Computed values

[GGA-PBEsol] RuLiSb2O6 [R3, No. 146] (remark: doubtful): lattice constant c = 14.51 Å
[HSE06 hybrid DFT] beryllium cadmium zinc sulfide (Be2CdZn2S5) [R3m, No. 160], +2% equibiaxial strain in (11-20): lattice constant c = 47.43 Å, density = 3.665 g/cm³, mean distance to the nearest neighbour = 2.233 Å, shortest distance from Be to its first shell of neighbours = 2.096 Å, longest distance from Be to its first shell of neighbours = 2.308 Å, strain normal to the (11-20) plane = -1.438 %
[r2SCAN meta-GGA] BaB2ZrO6 [R-3, No. 148] (remark: doubtful): lattice constant c = 16.95 Å
[GGA-PBEsol] Sb3GaPAs3 [R3m, No. 160] (remark: doubtful): lattice constant c = 56.85 Å
[GGA-PBEsol] CuYGe [P63mc] (remark: doubtful): lattice constant c = 7.191 Å [expt.: a = 4.222, c = 7.331 Å (polycrystal, powder X-ray diffraction)]
[r2SCAN meta-GGA] intermetallic Ta5Fe [P4/mmm, No. 123], +2.4% equibiaxial strain in (100): lattice constant c = 10.09 Å, density = 15.44 g/cm³, mean distance to the nearest neighbour = 2.793 Å, shortest distance from Ta to its first shell of neighbours = 2.725 Å, longest distance from Ta to its first shell of neighbours = 3.530 Å, strain normal to the (100) plane = -2.605 %
[r2SCAN meta-GGA] Al5As2Sb3 [R3m, No. 160] (remark: doubtful: two programs disagree under PBEsol): lattice constant c = 51.88 Å
[r2SCAN meta-GGA] RbAgInF6 [C2] (remark: doubtful: two programs disagree under PBEsol): lattice constant c = 5.933 Å
[r2SCAN meta-GGA] Ti4Zn [I4/mmm], +1.2% biaxial strain in the (100) plane: lattice constant c = 20.15 Å, density = 5.078 g/cm³, mean distance to the nearest neighbour = 2.825 Å, shortest distance from Zn to its first shell of neighbours = 2.803 Å, longest distance from Zn to its first shell of neighbours = 2.918 Å, strain normal to the (100) plane = -0.948 %
[r2SCAN meta-GGA] shcherbinaite (V2O5) (remark: doubtful: two programs disagree under PBEsol): lattice constant c = 4.373 Å, shortest distance from O to its first shell of neighbours = 1.573 Å [expt.: a = 11.51, c = 4.37 Å (single crystal, on the paper's own axes)]
[r2SCAN meta-GGA] Hg2Zn2SeTe3 [P3m1, No. 156], -2.4% equibiaxial strain in (10-10): lattice constant c = 14.20 Å, density = 6.926 g/cm³, mean distance to the nearest neighbour = 2.633 Å, shortest distance from Zn to its first shell of neighbours = 2.616 Å, longest distance from Zn to its first shell of neighbours = 2.687 Å, strain normal to the (10-10) plane = 2.390 %
[r2SCAN meta-GGA] bct In, -1.5% equibiaxial strain in (100): lattice constant c = 5.006 Å, density = 7.367 g/cm³, mean distance to the nearest neighbour = 3.166 Å, shortest distance from In to its first shell of neighbours = 3.166 Å, longest distance from In to its first shell of neighbours = 3.382 Å, strain normal to the (100) plane = 1.535 % [expt.: unstrained In (face-centred tetragonal, I4/mmm): density = 7.31 g/cm³ (293 K); unstrained In (tetragonal, I4/mmm): a = 3.253, c = 4.946 Å]
[r2SCAN meta-GGA] Al5P2Sb3 [R3m, No. 160] (remark: doubtful: two programs disagree under PBEsol): lattice constant c = 51.25 Å
[r2SCAN meta-GGA] intermetallic LaYBi2 [R-3m, No. 166], -1% equibiaxial strain in (10-10): lattice constant c = 22.23 Å, density = 7.928 g/cm³, mean distance to the nearest neighbour = 3.203 Å, shortest distance from La to its first shell of neighbours = 3.285 Å, longest distance from La to its first shell of neighbours = 3.297 Å, strain normal to the (10-10) plane = 0.823 %
[r2SCAN+D3(BJ)] Ge3Ga3Sb3SeS2 [P31m], -2% uniaxial strain along [11-20]: lattice constant c = 8.036 Å, density = 4.957 g/cm³, mean distance to the nearest neighbour = 2.451 Å, shortest distance from Sb to its first shell of neighbours = 2.578 Å, longest distance from Sb to its first shell of neighbours = 2.593 Å, mean transverse strain = 0.659 %
[HSE06 hybrid DFT] barium lanthanum ruthenium oxide (Ba2LaRuO6) [R-3, No. 148], uniaxial strain ∥ [11-20]: -1% (remark: not the ground state): lattice constant c = 14.73 Å, density = 6.536 g/cm³, mean distance to the nearest neighbour = 2.149 Å, shortest distance from Ba to its first shell of neighbours = 2.750 Å, longest distance from Ba to its first shell of neighbours = 3.182 Å, mean transverse strain = 0.479 %